DFT results

Task: estimate the DFT-r2SCAN result for Ho3Ga5O12 (Ia-3d).
Answer: modulus of rigidity 92 GPa and Young's modulus of elasticity 237 GPa

Q: What does DFT-r2SCAN give for Mg₅SeS₄ (I4/mmm)?
A: The modulus of rigidity is 55 GPa and the Young's modulus of elasticity is 132 GPa.

Q: What does r2SCAN+U give for FeAlTiO5 (Cmc21)?
A: The modulus of rigidity is 87 GPa and the Young's modulus of elasticity is 229 GPa.

Task: estimate the DFT-r2SCAN result for α-lithium magnesium nitride (F4̄3m).
Answer: modulus of rigidity 91 GPa and Young's modulus of elasticity 214 GPa

Task: estimate the DFT-r2SCAN result for LiCa₂Si₂ (C2/m).
Answer: modulus of rigidity 32 GPa and Young's modulus of elasticity 78 GPa

Task: estimate the DFT-r2SCAN result for L21 Co₂FeGa.
Answer: modulus of rigidity 105 GPa and Young's modulus of elasticity 269 GPa

Task: estimate the DFT-r2SCAN result for Mn₃AuN (Pm3̄m).
Answer: modulus of rigidity 91.4 GPa and Young's modulus of elasticity 228 GPa

Task: estimate the DFT-r2SCAN result for Sr2NiRh2 (Cmce).
Answer: modulus of rigidity 29 GPa and Young's modulus of elasticity 75 GPa

Q: What does r2SCAN+rVV10 give for Sb₄Se₃SI₄ (Pm)?
A: The modulus of rigidity is 11 GPa and the Young's modulus of elasticity is 28 GPa.

Q: What does r2SCAN+rVV10 give for ZnIn2SnP4 (I-42m)?
A: The modulus of rigidity is 38 GPa and the Young's modulus of elasticity is 97 GPa.

Q: What does DFT-r2SCAN give for Fe₃IrSi₄ (R3)?
A: The modulus of rigidity is 111 GPa and the Young's modulus of elasticity is 281 GPa.

Q: What does DFT-r2SCAN give for HfZn₃Ga₃ (R3̄m)?
A: The modulus of rigidity is 52 GPa and the Young's modulus of elasticity is 130 GPa.

Q: What does DFT-r2SCAN give for ScZr (P6̄m2)?
A: The modulus of rigidity is 41 GPa and the Young's modulus of elasticity is 104 GPa.

Q: What does DFT-r2SCAN give for ZrNbGa (P63/mmc)?
A: The modulus of rigidity is 72 GPa and the Young's modulus of elasticity is 185 GPa.

Task: estimate the DFT-r2SCAN result for CrVS₃ (P2₁/m).
Answer: modulus of rigidity 45.7 GPa and Young's modulus of elasticity 113 GPa

Q: What does r2SCAN+U give for Mg₂MnTa₂O₈ (C2/c)?
A: The modulus of rigidity is 66 GPa and the Young's modulus of elasticity is 172 GPa.

Task: estimate the DFT-r2SCAN result for Cs₂RbScF₆ (Fm3̄m).
Answer: modulus of rigidity 15 GPa and Young's modulus of elasticity 39.5 GPa

Q: What does DFT-r2SCAN give for magnesium nitride (Mg₃N₂) (Pn3̄m)?
A: The modulus of rigidity is 89 GPa and the Young's modulus of elasticity is 211 GPa.

Task: estimate the DFT-r2SCAN result for Sr2Pt2Ge (C2/c).
Answer: modulus of rigidity 34 GPa and Young's modulus of elasticity 88 GPa

Task: estimate the DFT-r2SCAN result for Ti8CN7 (Fm-3m).
Answer: modulus of rigidity 205 GPa and Young's modulus of elasticity 498 GPa

Q: What does DFT-r2SCAN give for Gd₂Ni₂Al (Immm)?
A: The modulus of rigidity is 35 GPa and the Young's modulus of elasticity is 92 GPa.

Q: What does DFT-r2SCAN give for Zr₂Mo₂C₃ (R3̄m)?
A: The modulus of rigidity is 132 GPa and the Young's modulus of elasticity is 336 GPa.

Task: estimate the DFT-r2SCAN result for MoFe₂ Laves phase.
Answer: modulus of rigidity 107 GPa and Young's modulus of elasticity 273 GPa

Task: estimate the DFT-r2SCAN result for NaBeP (P63/mmc).
Answer: modulus of rigidity 43 GPa and Young's modulus of elasticity 103 GPa

Task: estimate the DFT-r2SCAN result for Ca₄HgO₅ (C2/m).
Answer: modulus of rigidity 54 GPa and Young's modulus of elasticity 140 GPa

Task: estimate the DFT-r2SCAN result for aluminum monosulfide (AlS) (R3m).
Answer: modulus of rigidity 16 GPa and Young's modulus of elasticity 40 GPa

Q: What does r2SCAN+rVV10 give for Nd₂Zr₃O₈Br₂ (Pbcn)?
A: The modulus of rigidity is 43 GPa and the Young's modulus of elasticity is 109 GPa.

Task: estimate the DFT-r2SCAN result for HoFe5Al7 (Imm2).
Answer: modulus of rigidity 87 GPa and Young's modulus of elasticity 211 GPa

Task: estimate the DFT-PBEsol result for CuTi4Se8 (P-3m1).
Answer: modulus of rigidity 36 GPa and Young's modulus of elasticity 89 GPa

Experiment gives Zr2Ni (I4/mcm) a Young's modulus of 76.82 GPa (polycrystal, film, nanoindentation).
Task: estimate the DFT-r2SCAN result for C16 Zr₂Ni (I4/mcm).
Answer: modulus of rigidity 18 GPa and Young's modulus of elasticity 51 GPa

In the lab, Si (Fd-3m) shows a shear modulus of 66.2 GPa and a Young's modulus of 160 GPa (300 K, nominal value).
Q: What does r2SCAN+rVV10 give for silicon (Si)?
A: The modulus of rigidity is 68.1 GPa and the Young's modulus of elasticity is 166 GPa.

Task: estimate the DFT-r2SCAN result for LaRh₃PtB (P6/mmm).
Answer: modulus of rigidity 67.9 GPa and Young's modulus of elasticity 182 GPa